| Compound | Symmetry | Case | Theory | Remark | Result | experiment |
|---|---|---|---|---|---|---|
| CaLa3In4 intermetallic | I4mm | - | DFT-PBEsol | - | V/N 28.7 Å^3/atom | - |
| trilithium bismuthide | P63/mmc | - | DFT-PBEsol | - | a 4.743 Å; unit-cell edge length c 8.427 Å; ρ 4.649 g/cm³; nearest-neighbor distance averaged over all atoms 2.737 Å; smallest first-neighbour distance of lithium 2.737 Å; d_max from Li to its first coordination shell 3.111 Å | Li3Bi (Fm-3m): density 5.03 g/cm³ (X-ray density) |
| scandium indium nitride Sc3InN4 | C2/m | C2/m site ordering, fraction of unlike pairs = 42% | DFT-PBE | - | computed energy band gap 0.76 eV | - |
| zirconium vanadium silicide ZrVSi4 | P2/c | - | SevenNet-0 (machine-learned potential) | - | V/N 14.7 Å^3/atom | - |
| Ru2Ni intermetallic | Fm-3m | with the lattice vectors of Fe2Ni | revPBE | - | DOS near E_F (about ±0.2 eV) 1.657 states/eV per atom; mean carrier speed at the Fermi energy 3.424 10⁵ m/s; largest single-site spin moment (m_max) 0.000 Bohr magnetons | - |
| dipotassium trisulfide | Cmc21 | under biaxial strain of -3% in the (001) plane | DFT-PBEsol | - | energy difference ΔE with respect to the unstrained lattice 6.161 meV atom⁻¹; mean biaxial stress (tension positive) -1.258 GPa | - |
| hafnium zirconium oxide Hf2ZrO6 | Immm | - | DFT (LDA) | doubtful: it includes the strain energy of another functional's geometry | E_form -3.84 eV per atom | - |
| lanthanum lutetium scandium oxide La2LuScO6 | Pm | - | DFT-PBEsol | - | ρ 6.161 g/cm³; nearest-neighbor distance averaged over all atoms 2.123 Å; a 6.227 Å; b lattice parameter 4.005 Å; unit-cell edge length c 6.652 Å; cell angle beta (conventional cell) 105.2 ° | - |
| La4Ni3O10 | I4/mmm | - | PBE+U | - | V/N 12.4 Å^3/atom | La4Ni3O10 (Cmce): volume 12.16 Å³/atom (diffraction) |
| cubic strontium difluoride | Fm-3m | under biaxial strain of +1% in the (110) plane | DFT-PBEsol | - | static ε_r 7.6 | unstrained SrF2 (Fm-3m): static permittivity 6.465 (300 K, capacitance at 1 kHz) |
| tantalum disulphide | - | two-dimensional crystal, strained +2% along both in-plane axes | MS2 | - | work function 5.17 eV | - |
| Hf3Pb3C4Ge2 | P3m1 | - | rev-vdW-DF2 | - | E_form 0.51 eV per atom | - |
| 15R-carborundum | - | - | PBE+D4 | - | computed E_g (direct) 3.247 eV | SiC (3C, F-43m): smallest direct gap 6.0 eV (298 K) |
| titanium molybdenum rhenium sulfide TiMo2ReS8 | P3m1 | with the lattice vectors of ZrMo2ReS8 | DFT (r2SCAN) | - | largest single-site spin moment (m_max) 0.636 Bohr magnetons | - |
| Hg2STe | P3m1 | under biaxial strain of -0.5% in the (0001) plane | DFT-PBEsol | - | lowest zone-center optical phonon frequency (negative if imaginary) 14.89 cm^-1 | - |
| HfSn2S5Se | - | two-dimensional crystal, strained +0.75% along both in-plane axes | optB88-vdW | - | computed E_g (direct) 1.303 eV | - |
| Ge4SSeTe2 | Pm | - | DFT (LDA) | - | V/N 23.7 Å^3/atom | - |
| V2SeTe3 | P-3m1 | - | PBE+D3(BJ) | - | DOS near E_F (about ±0.4 eV) 0.576 states/eV per atom; spin polarisation of the electronic states near the Fermi level -20.87 %; largest single-site spin moment (m_max) 0.798 Bohr magnetons | - |
| Cu3In intermetallic | P-3m1 | - | DFT (LDA) | - | V/N 13.8 Å^3/atom | - |
| CuGe2SnO5 | P3m1 | - | rev-vdW-DF2 | - | E_form -1.08 eV per atom | - |
| hafnium zirconium titanium oxide HfZrTi2O8 | Cmm2 | +1% [100] uniaxial strain | hybrid DFT (HSE06) | - | computed E_g (direct) 4.017 eV | - |
| titanium niobium tantalum carbide TiNb2TaC4 | P2/m | +2.4% [010] uniaxial strain | r2SCAN+rVV10 | - | computed energy band gap 0.00 eV | - |
| Sn3GeO8 | Pmm2 | - | HSE06@PBE | - | computed energy band gap 2.62 eV | - |
| Ti3Co3Ge2Si | P-6 | - | revPBE | - | electronic DOS g(E_F) 0.828 states/eV per atom | - |